Computed values

Crystal; Symmetry; Case; lab value; Functional; Calculated band-gap energy [eV]
orthorhombic SrTiO3; Imma, No. 74; ε = -1.5% along [100], all other strain components zero; unstrained SrTiO3 (cubic perovskite, Pm-3m): band gap 3.25 eV; RPBE; 1.80
orthorhombic SrPbZrTiO6; Pmm2, No. 25; uniaxial [001] strain of -3%; -; PW91; 2.28
monoclinic Sc2GeSiO7; Cm, No. 8; -; -; vdW-DF-cx; 4.50
VOCl; Pmmn; +0.75% biaxial strain in the (001) plane; unstrained VOCl (Pmmn): band gap 2.0 eV (bulk); r2SCAN+D3(BJ); 0.22
hexagonal CdS; P6_3/mmc, No. 194; -; CdS (hexagonal, P63mc): band gap 2.42 eV; HSE06@PBE; 1.41
rock-salt CaSe; Fm-3m; -; band gap 3.85 eV; GLLB-SC; 4.15
monoclinic ordered Ga0.25Al0.75N; Pm, No. 6; -; Ga0.25Al0.75N (alloy, wurtzite, P63mc): band gap 5.25 eV (film, 300 K, deep-UV photoluminescence); GW (G₀W₀@PBE); 5.03
orthorhombic In2AlP3; Imm2, No. 44; -; -; DFT (PBEsol); 1.29
Al2CoCu; P4/mmm; on the lattice of Ti2CoCu; -; DFT (PBEsol); 0.00
Ni3Au3Sn2; R-3m; -; -; optB86b-vdW; 0.00
Fe; Im-3m; spins ferromagnetic; Fe (Im-3m): band gap 0 eV (a metal, no gap); rSCAN; 0.00
hexagonal MoPb2; P6_222, No. 180; -; -; AM05; 0.00
cubic CsPbF3; Pm-3m; -; -; DFT (PBE); 2.87
monoclinic ordered CdTe0.5Se0.5; Cm, No. 8; uniaxial [010] strain of -3%; -; HSE06@PBE; 1.03
cubic SrSnO3; Pm-3m, No. 221; -; SrSnO3 (Pnma): band gap 4.0 eV (approximate value); GW (G₀W₀@PBE); 3.19
trigonal TiO2; P3_221, No. 154; uniaxial [1-100] strain of +1.6%; unstrained TiO2 (anatase, I41/amd): band gap 3.2 eV; RPBE; 3.46